{"formula": "orthorhombic Cl2 F3 I1 Si1", "sg": "Cmce", "case": "external pressure of 2 GPa", "xc": "r2SCAN+D3(BJ)", "average volume per atom [Å³/atom]": 20.0}
{"formula": "rhombohedral Ba1 Ga2 O7 P2", "sg": "R32", "xc": "DFT-HSE06", "remark": "doubtful: the cell's symmetry or starting geometry may have kept it from a lower structure", "average volume per atom [Å³/atom]": 17.0}
{"formula": "monoclinic C4H6O2", "sg": "P2_1/c", "case": "external pressure of 3 GPa", "xc": "PET-OMat-S+D3(BJ) (machine-learned potential)", "average volume per atom [Å³/atom]": 7.4, "observed": "C4H6O2 (P21/c) at ambient pressure: volume 8.96 Å³/atom (180 K, diffraction)"}
{"formula": "tetragonal In1 Sb2 Zn2", "sg": "I4/mmm", "case": "under biaxial strain of -1.2% in the (110) plane", "xc": "vdW-DF-cx", "average volume per atom [Å³/atom]": 24.0}
{"formula": "tetragonal Au1 Co1 Ti4", "sg": "P4/mmm", "xc": "DFT-r2SCAN", "average volume per atom [Å³/atom]": 15.7}
{"formula": "rhombohedral ordered Hg0.25Zn0.75S0.25Te0.75", "sg": "R3m", "case": "under biaxial strain of -0.75% in the (0001) plane", "xc": "PET-MAD-S 1.6 (machine-learned potential)", "average volume per atom [Å³/atom]": 27.5}
{"formula": "BaCaZn2Sn2", "sg": "Imm2", "xc": "PET-MAD-S 1.6 (machine-learned potential)", "average volume per atom [Å³/atom]": 28.7}
{"formula": "WMnFeGa", "sg": "F-43m", "xc": "MACE-MPA-0 (machine-learned potential)", "average volume per atom [Å³/atom]": 13.1}
{"formula": "Hf4FeCuP2", "sg": "Pm", "xc": "DFT-r2SCAN", "average volume per atom [Å³/atom]": 16.2}
{"formula": "TaMnAl2", "sg": "P4/mmm", "xc": "HSEsol", "remark": "doubtful: it relaxed to a cell whose proportions differ from the given one's by over 8%", "average volume per atom [Å³/atom]": 15.4}
{"formula": "Ca4Nb2O9", "sg": "P63/m", "xc": "DFT-r2SCAN", "average volume per atom [Å³/atom]": 13.9}
{"formula": "monoclinic Pb5 Se1 Sn1 Te5", "sg": "Pm", "xc": "DFT-r2SCAN", "average volume per atom [Å³/atom]": 33.7}